ordered Cd₀.₇₅Hg₀.₂₅Te [P3m1]; PET-OMAD-S (machine-learned potential) (remark: without LO-TO splitting); highest optical phonon frequency at Γ 155 1/cm
PbSiGe₂ [P4̄m2], in the unit cell of SnSiGe₂; PET-OMat-S (machine-learned potential) (remark: without LO-TO splitting); highest optical phonon frequency at Γ 356 1/cm
zinc-blende Si₀.₅Ge₀.₅ [F4̄3m], (001) in-plane biaxial strain of +0.5%; GGA-PBE (remark: without LO-TO splitting); highest optical phonon frequency at Γ 395 1/cm; vs measured: Si0.5Ge0.5 (diamond-type random alloy, Fd-3m): highest zone-centre phonon 490 cm⁻¹ (film, 300 K, Raman scattering)
InGaAlN₃ [P3m1]; PET-OMat-S (machine-learned potential) (remark: without LO-TO splitting); highest optical phonon frequency at Γ 749 1/cm
InAs, +1.5% strain along the [111] axis, no transverse cell relaxation; GFN1-xTB (tight binding) (remark: without LO-TO splitting); highest optical phonon frequency at Γ 222 1/cm; vs measured: unstrained InAs (F-43m): highest zone-centre phonon 215 cm⁻¹ (polycrystal, far-infrared reflectivity)
Si₅C₃Ge₂ [R3m]; PET-OMat-S (machine-learned potential) (remark: without LO-TO splitting); highest optical phonon frequency at Γ 807 1/cm
InN, (0001) in-plane biaxial strain of -0.75%; PET-OMat-S+D3(BJ) (machine-learned potential) (remark: without LO-TO splitting); highest optical phonon frequency at Γ 559 1/cm; vs measured: InN (F-43m): highest zone-centre phonon 457 cm⁻¹ (film, Raman scattering)
CdZn₃S₃Se [Pm], (001) in-plane biaxial strain of +1%; GGA-PBEsol (remark: without LO-TO splitting); highest optical phonon frequency at Γ 325 1/cm
ordered PbSe₀.₅Te₀.₅ [P3m1]; LDA (remark: without LO-TO splitting); highest optical phonon frequency at Γ 125 1/cm
InScO3 [R3]; GGA-PBE (remark: without LO-TO splitting); highest optical phonon frequency at Γ 589 1/cm
HfZrNbN₃ [Imm2]; SevenNet-0 (machine-learned potential) (remark: without LO-TO splitting); highest optical phonon frequency at Γ 468 1/cm
Cu2ScAlO4 [C2/m]; GGA-PBE (remark: without LO-TO splitting); highest optical phonon frequency at Γ 694 1/cm
Ga3AsSb2 [I-4m2], on the lattice of In3AsSb2; GGA-PBEsol (remark: without LO-TO splitting); highest optical phonon frequency at Γ 186 1/cm
ordered Cd₀.₅Zn₀.₅Cl₂, free-standing 2D crystal, +2.4% in-plane biaxial strain; LDA (remark: without LO-TO splitting); highest optical phonon frequency at Γ 253 1/cm
AlCu₂InO₄ [P3̄m1], (0001) in-plane biaxial strain of -2.4%; PBE+D3(BJ) (remark: without LO-TO splitting); highest optical phonon frequency at Γ 753 1/cm
InB₅Al₂N₈ [I4̄m2]; PET-OMat-S (machine-learned potential) (remark: without LO-TO splitting); highest optical phonon frequency at Γ 1011 1/cm
CsAu [Pm3̄m], in the unit cell of RbAu; PBE+D3(BJ) (remark: without LO-TO splitting); highest optical phonon frequency at Γ 76 1/cm
Hf₂Sn₂S₇Te [Cm]; PET-OMAD-S (machine-learned potential) (remark: without LO-TO splitting); highest optical phonon frequency at Γ 316 1/cm
L12 TiPd₃; GGA-PBEsol (remark: without LO-TO splitting); highest optical phonon frequency at Γ 219 1/cm
MgCdHgSe₃ [P3m1]; r²SCAN (remark: without LO-TO splitting); highest optical phonon frequency at Γ 288 1/cm
zinc-blende GaAs [F-43m]; PET-OMAD-S (machine-learned potential) (remark: without LO-TO splitting); highest optical phonon frequency at Γ 255 1/cm; vs measured: highest zone-centre phonon 269.1 cm⁻¹ (polycrystal, 295 K, micro-Raman)
Ag₆InSn [P4/mmm]; LDA (remark: without LO-TO splitting); highest optical phonon frequency at Γ 162 1/cm
AgCuO [Cmme], under 5 GPa; PET-OMAD-S (machine-learned potential) (remark: without LO-TO splitting); highest optical phonon frequency at Γ 664 1/cm
beta-GaS, biaxially strained by +3% in the (0001) plane, cell otherwise fixed; PET-MAD-S 1.6+D3(BJ) (machine-learned potential) (remark: without LO-TO splitting); highest optical phonon frequency at Γ 347 1/cm; vs measured: unstrained GaS (β, P63/mmc): highest zone-centre phonon 357.6 cm⁻¹ (298 K, A1g mode, Raman)
CrFeBSb [Pmn2₁]; PET-OMat-S (machine-learned potential) (remark: without LO-TO splitting); highest optical phonon frequency at Γ 614 1/cm
2H-SiC [P6₃mc], [0001] axis strained uniaxially by -1%; LDA (remark: without LO-TO splitting); highest optical phonon frequency at Γ 863 1/cm; vs measured: unstrained SiC (3C (zinc blende), F-43m): highest zone-centre phonon 797.5 cm⁻¹ (292 K, FTIR reflectance)
rutile MgF₂ [P4₂/mnm], [100] axis strained uniaxially by -1.5%; GGA-PBEsol (remark: without LO-TO splitting); highest optical phonon frequency at Γ 510 1/cm; vs measured: unstrained MgF2 (rutile, P42/mnm): highest zone-centre phonon 511.2 cm⁻¹ (single crystal, 300 K, Raman spectroscopy)
ordered CdSe₀.₂Te₀.₈ [Imm2]; PET-OMat-S (machine-learned potential) (remark: without LO-TO splitting); highest optical phonon frequency at Γ 167 1/cm
rhombohedral MoS₂, (0001) in-plane biaxial strain of +1.5%; GFN1-xTB (tight binding) (remark: doubtful: it relaxed to a cell whose proportions differ from the given one's by over 8%; without LO-TO splitting); highest optical phonon frequency at Γ 394 1/cm; vs measured: unstrained MoS2 (P63/mmc): highest zone-centre phonon 470 cm⁻¹ (300 K, infrared reflectivity)
rock-salt TiC, biaxially strained by +3% in the (111) plane, cell otherwise fixed; PET-OMat-S (machine-learned potential) (remark: without LO-TO splitting); highest optical phonon frequency at Γ 419 1/cm
Sn₂N₂S [P6₃/mmc]; PET-MAD-S 1.6 (machine-learned potential) (remark: without LO-TO splitting); highest optical phonon frequency at Γ 602 1/cm
Li3Ge [Fm-3m]; r²SCAN (remark: without LO-TO splitting); highest optical phonon frequency at Γ 393 1/cm